| Compound | Space group | Functional | Average volume per atom [Å³ per atom] | observed |
|---|---|---|---|---|
| rhombohedral BaCu$_{2}$Ga | No. 166 | DFT (r2SCAN) | 22.5 | - |
| scheelite CaWO$_{4}$ | - | hybrid DFT (HSE06) | 13.2 | volume 13.03 Å³/atom (diffraction) |
| tetragonal CaZrAs | No. 139 | r²SCAN+rVV10 | 23.0 | - |
| orthorhombic Na$_{2}$S$_{2}$ | No. 64 | DFT (r2SCAN) | 22.5 | Na2S2 (R-3m): volume 26.23 Å³/atom (diffraction) |